First-principles data

- Rh2PtCoAl4 (space group R-3m): HSE06 density of states within about 0.2 eV of the Fermi energy 0.144 states/eV per atom, degree of spin polarisation around EF 25.81 %, Voigt–Reuss–Hill shear modulus 101.7 GPa, E_VRH 259.3 GPa, elastic stiffness coefficient c11 338.8 GPa, elastic stiffness coefficient c12 125.5 GPa
- RuGe2Al6 (space group P-62m): PBEsol density of states within about 0.2 eV of the Fermi energy 0.276 states/eV per atom
- YIn2GaN4 (space group Pm): LAK calculated electronic band gap 1.4 eV
- Hf2GaN (space group P6_3/mmc): HSE06 formation energy per atom -1.2 eV atom⁻¹
- Rb2AuAgTe2 (space group C2/m): r2SCAN V/N 41 Å3/atom
- Y2CN2O2 (space group P6_3/mmc), +1.5% uniaxial deformation along [0001]: PBEsol V/N 14 Å3/atom
- MgMoNi2C (space group P4/mmm), with the lattice vectors of MgFeNi2C: r2SCAN magnetic moment 0.3 μ_B/atom
- ordered TaW0.5Mo0.5 (space group P4/mmm): PBEsol elastic stiffness coefficient c13 185.7 GPa, elastic stiffness coefficient c33 392.8 GPa, elastic stiffness coefficient c44 72.28 GPa, direction-averaged Drude plasma frequency 7.940 eV, in-plane Drude plasma frequency 7.968 eV, Drude plasma frequency for light polarized along c 7.883 eV
- Hf2GeN (space group P63/mmc): HSE06 V/N 15 Å3/atom
- ordered Hf0.2Zr0.8 (space group Immm): HSE06 V/N 23 Å3/atom
- GeSi6C7 (space group R3m), with the lattice vectors of SnSi6C7: r2SCAN mean distance to the closest neighbouring atom 1.925 Å, mean Ge-site bond distance (CN = 4) 1.973 Å
- NbVPd8 (space group Cmmm): PBEsol density of states within about 0.2 eV of the Fermi energy 1.070 states/eV per atom, Voigt–Reuss–Hill shear modulus 75.27 GPa, E_VRH 201.2 GPa, Poisson's ratio (Hill) 0.337, longitudinal acoustic velocity (polycrystalline average) 5.202 km s⁻¹, speed of sound (shear waves, polycrystal) 2.580 km s⁻¹
- BeCd2Se3 (space group P3m1): LDA calculated electronic band gap 0.7 eV
- MoSiC2 (space group Pmn2_1): LDA calculated electronic band gap 0.0 eV
- Ti3ZnIn2 (space group P4/mmm): HSE12s density of states within about 0.4 eV of the Fermi energy 0.654 states/eV per atom
- Ca2BiSbO6 (space group C2/m), with the lattice vectors of Ca2InSbO6: SevenNet-0+D3(BJ) (machine-learned potential) (remark: without LO-TO splitting) highest optical phonon frequency at Γ 741 1/cm
- ordered In0.2Ga0.2Al0.6N (space group R3m), +3% equibiaxial strain in (0001), other strain components zero: r2SCAN mean distance to the closest neighbouring atom 1.937 Å, min. Ga–1NN distance 1.975 Å, longest Ga bond length in the first coordination shell 2.007 Å
- LaMnSi3 (space group I4mm): r2SCAN formation energy per atom -0.4 eV atom⁻¹
- ordered ZrNiGe0.5Si0.5 (space group P4mm): PBEsol elastic stiffness coefficient c33 302.0 GPa, elastic stiffness coefficient c44 89.15 GPa, direction-averaged Drude plasma frequency 2.915 eV, in-plane Drude plasma frequency 3.199 eV, Drude plasma frequency for light polarized along c 2.242 eV, ρ0λ averaged over transport directions 17.68 10⁻¹⁶ Ω m²
- ordered Al1.5Ga0.5S1.5Se1.5 (space group R3): r2SCAN V/N 19 Å3/atom
- CsAgBr2 (space group R-3m): LDA Voigt–Reuss–Hill shear modulus 9.18 GPa, E_VRH 25.55 GPa, elastic stiffness coefficient c11 45.68 GPa, elastic stiffness coefficient c12 36.08 GPa, elastic stiffness coefficient c13 33.87 GPa
- ordered Mg0.8Cd0.2Se (space group R3m): PET-MAD-S 1.6 (machine-learned potential) (remark: without LO-TO splitting) highest optical phonon frequency at Γ 331 1/cm
- Ga6P2AsSb3 (space group P3m1), uniaxially strained by +3.6% along [0001], zero transverse strain: r²SCAN+SOC energy difference ΔE with respect to the unstrained lattice 12.72 meV atom⁻¹, uniaxial stress (tension positive) 4.416 GPa
- InGa3AsBi3 (space group Amm2), on the lattice of InAl3AsBi3: MACE-MPA-0 (machine-learned potential) lowest zone-centre optic mode frequency (negative when imaginary) 33.10 1/cm
- Ag2AuSn2 (space group P3m1), under 3 GPa: r2SCAN a 4.566 Å, ρ_calc 10.13 g/cc
- tetragonal silicon disulfide (space group I-42d), -0.5% uniaxial deformation along [100]: PET-OMat-S (machine-learned potential) energy difference ΔE with respect to the unstrained lattice 0.056 meV atom⁻¹, uniaxial stress (tension positive) -0.154 GPa
- Ba2AgSb (space group R3m): LDA elastic stiffness coefficient c13 17.40 GPa, elastic stiffness coefficient c33 36.71 GPa, elastic stiffness coefficient c44 14.18 GPa, Poisson's ratio (Hill) 0.324, longitudinal acoustic velocity (polycrystalline average) 2.712 km s⁻¹, speed of sound (shear waves, polycrystal) 1.385 km s⁻¹
- rhombohedral selenium (space group R-3), under 2 GPa: PET-MAD-S 1.6+D3(BJ) (machine-learned potential) (remark: without LO-TO splitting) highest optical phonon frequency at Γ 224 1/cm [lab value: Se (P3221) at ambient pressure: highest zone-centre phonon 237 cm⁻¹ (Raman-active A1 mode)]
- B2 RuAl (space group Pm-3m): r2SCAN elastic stiffness coefficient c44 136.5 GPa, Poisson's ratio (Hill) 0.275, longitudinal acoustic velocity (polycrystalline average) 6.899 km s⁻¹, speed of sound (shear waves, polycrystal) 3.844 km s⁻¹, θD from elastic constants 538.3 K [lab value: Poisson's ratio 0.28 (polycrystal, experimental column of Table 8)]
- Al2SiS (space group I-42d), -2% uniaxial strain along [100]: r2SCAN unit-cell edge length c 11.31 Å, ρ_calc 2.209 g/cc, mean distance to the closest neighbouring atom 2.401 Å, min. S–1NN distance 2.410 Å, longest S bond length in the first coordination shell 2.421 Å, mean lateral strain ε_lat 0.716 %
- CoPt (space group Pmma): PBEsol (remark: not the ground state) V/N 13 Å3/atom [lab value: CoPt (P4/mmm): volume 13.34 Å³/atom (diffraction)]
- Zn6S5Te (space group Cm), +1% uniaxial deformation along [010]: r²SCAN+D4 calculated minimum direct energy gap 1.444 eV